Calculated properties

formula	space group	system	functional	result	lab value
WGeSi	I4mm	-2.4% uniaxial strain along [110]	GGA-PBE	average transverse strain 0.379 %	-
tetragonal perovskite SrSnO₃	-	under uniaxial strain of +0.75% in the [001] direction	PET-OMat-S (machine-learned potential)	cell volume per atom 13.8 Å³ per atom	unstrained SrSnO3 (Pnma): volume 13.13 Å³/atom (diffraction)